First-principles data

1. MoSnS₄, two-dimensional crystal: rVV10 electronic DOS in a window of about ±0.2 eV centered on the Fermi energy 0.387 states/eV per atom
2. Cu6Ir3Pt (space group P-6m2), +2.4% biaxial strain in the (0001) plane, other dimensions held: PW91 electronic DOS in a window of about ±0.2 eV centered on the Fermi energy 1.000 states/eV per atom
3. GeZrCSn (space group R3m): optB86b-vdW electronic DOS in a window of about ±0.2 eV centered on the Fermi energy 0.390 states/eV per atom, average Fermi velocity 6.760 10⁵ m/s
4. WC-type MoP: DFT-LDA electronic DOS in a window of about ±0.2 eV centered on the Fermi energy 0.382 states/eV per atom, average Fermi velocity 6.347 10⁵ m/s
5. W₄Mo₃ (space group C2/m): GGA-PBEsol electronic DOS in a window of about ±0.2 eV centered on the Fermi energy 0.536 states/eV per atom
6. CoAgAl₂ (space group P4/mmm), -3% isotropic strain within the (001) plane: GGA-PBEsol electronic DOS in a window of about ±0.2 eV centered on the Fermi energy 0.390 states/eV per atom, spin polarisation of the electronic states near the Fermi level 23.34 %, maximum spin magnetic moment on a single atom 0.386 μ_B, average in-plane stress (tensile positive) -4.879 GPa
7. RhCu₃ (space group Cmme), under an applied pressure of 6 GPa: GGA-PBEsol electronic DOS in a window of about ±0.2 eV centered on the Fermi energy 0.698 states/eV per atom
8. AuSbTe₂ (space group R3m): GGA-PBE electronic DOS in a window of about ±0.2 eV centered on the Fermi energy 0.612 states/eV per atom
9. RuAl (space group P2₁3): GGA-PBE electronic DOS in a window of about ±0.2 eV centered on the Fermi energy 0.793 states/eV per atom, Hill-averaged shear modulus GH 77.97 GPa, isotropic Young's modulus in the Voigt–Reuss–Hill (VRH) scheme 205.6 GPa, elastic stiffness constant C11 272.5 GPa, elastic stiffness constant C12 146.8 GPa, elastic stiffness constant C44 90.06 GPa; vs experimental value: RuAl (Pm-3m): shear modulus 106 GPa (polycrystal, experimental column of Table 8), Young's modulus 271 GPa (polycrystal, experimental column of Table 8)
10. β-tin Si (space group I4₁/amd): GGA-PBE electronic DOS in a window of about ±0.2 eV centered on the Fermi energy 0.362 states/eV per atom, average Fermi velocity 12.44 10⁵ m/s
11. ThCr2Si2-type LaCo₂P₂ (space group I4/mmm): GGA-PBEsol electronic DOS in a window of about ±0.2 eV centered on the Fermi energy 0.749 states/eV per atom, spin polarisation of the electronic states near the Fermi level 36.55 %, maximum spin magnetic moment on a single atom 0.374 μ_B; vs experimental value: ordered moment 0.44 μB (tetragonal ThCr2Si2-type, for Co, neutron powder diffraction)
12. ZrCuSi₂ (space group P4/nmm), -2% isotropic strain within the (001) plane: LDA (VWN) electronic DOS in a window of about ±0.2 eV centered on the Fermi energy 0.389 states/eV per atom
13. V₃B₄ (space group Immm): r2SCAN meta-GGA electronic DOS in a window of about ±0.2 eV centered on the Fermi energy 0.385 states/eV per atom
14. Pd₂NiSi₆ (space group P-3m1): LAK electronic DOS in a window of about ±0.2 eV centered on the Fermi energy 0.308 states/eV per atom
15. BiNb₂SbS₄ (space group P-3m1): GGA-PBE electronic DOS in a window of about ±0.2 eV centered on the Fermi energy 0.237 states/eV per atom
16. RuIr₅ (space group C2/m), ε_[001] = -2.4%, uniaxial: r2SCAN meta-GGA electronic DOS in a window of about ±0.2 eV centered on the Fermi energy 0.799 states/eV per atom, energy difference ΔE with respect to the unstrained lattice 16.64 meV/atom, σ (uniaxial, tension positive) -16.18 GPa
17. TaNiAl₂ (space group I-4m2), ε_[110] = +2%, uniaxial: PW91 electronic DOS in a window of about ±0.2 eV centered on the Fermi energy 0.752 states/eV per atom, average Fermi velocity 3.130 10⁵ m/s
18. InBSb2 (space group P3m1), at 1.5 GPa: WC electronic DOS in a window of about ±0.2 eV centered on the Fermi energy 0.264 states/eV per atom, average Fermi velocity 5.248 10⁵ m/s
19. Ta2W3N5 (space group Cm): GGA-PBEsol electronic DOS in a window of about ±0.2 eV centered on the Fermi energy 0.415 states/eV per atom
20. Nb2W2S4Te3Se, sheet: GGA-PBEsol electronic DOS in a window of about ±0.2 eV centered on the Fermi energy 0.667 states/eV per atom
21. Pb₂ZrRuO₆ (space group R3m): LAK electronic DOS in a window of about ±0.2 eV centered on the Fermi energy 0.249 states/eV per atom, spin polarisation of the electronic states near the Fermi level -100 %, maximum spin magnetic moment on a single atom 1.511 μ_B
22. Pt₂Pd₄GeSi₂ (space group Amm2), ε_[001] = -0.8%, uniaxial: GGA-PBE electronic DOS in a window of about ±0.2 eV centered on the Fermi energy 0.222 states/eV per atom, energy difference ΔE with respect to the unstrained lattice 0.276 meV/atom, σ (uniaxial, tension positive) -0.633 GPa
23. Al2AsSb (space group P4/mmm), at 1 GPa: TPSS electronic DOS in a window of about ±0.2 eV centered on the Fermi energy 0.512 states/eV per atom
24. MnNbSi2 (space group P21): r2SCAN meta-GGA electronic DOS in a window of about ±0.2 eV centered on the Fermi energy 0.434 states/eV per atom, spin polarisation of the electronic states near the Fermi level 11.41 %, maximum spin magnetic moment on a single atom 2.450 μ_B
25. VS₂, two-dimensional crystal: DFT-LDA (remark: doubtful) electronic DOS in a window of about ±0.2 eV centered on the Fermi energy 0.776 states/eV per atom, maximum spin magnetic moment on a single atom 0.000 μ_B
26. ordered Sn₀.₅Ge₀.₅STe (space group Pm), under an applied pressure of 1.5 GPa: rVV10 electronic DOS in a window of about ±0.2 eV centered on the Fermi energy 0.415 states/eV per atom
27. Sb (space group Pm-3m), at 3 GPa: DFT-LDA (remark: doubtful) electronic DOS in a window of about ±0.2 eV centered on the Fermi energy 0.476 states/eV per atom
28. WReS₄, two-dimensional crystal, uniaxial strain of -2% in the sheet plane, transverse to the shortest primitive vector: r2SCAN meta-GGA electronic DOS in a window of about ±0.2 eV centered on the Fermi energy 0.472 states/eV per atom
29. Fe₂CoPd (space group Cmcm): GGA-PBEsol electronic DOS in a window of about ±0.2 eV centered on the Fermi energy 0.714 states/eV per atom, spin polarisation of the electronic states near the Fermi level -56.69 %, maximum spin magnetic moment on a single atom 2.683 μ_B
30. Sr₂Ti₂Sb₂OF₂ (space group I4/mmm), +1.5% isotropic strain within the (001) plane: RPBE electronic DOS in a window of about ±0.2 eV centered on the Fermi energy 0.430 states/eV per atom, energy difference ΔE with respect to the unstrained lattice 3.902 meV/atom, average in-plane stress (tensile positive) 1.984 GPa
31. ZrWSi₂ (space group Pmmm): r2SCAN meta-GGA (remark: doubtful: the k-mesh, or the interpolation on it, may be too coarse) electronic DOS in a window of about ±0.2 eV centered on the Fermi energy 0.514 states/eV per atom
32. Hf₂NbSe₆ (space group Immm): GGA-PBE electronic DOS in a window of about ±0.2 eV centered on the Fermi energy 0.796 states/eV per atom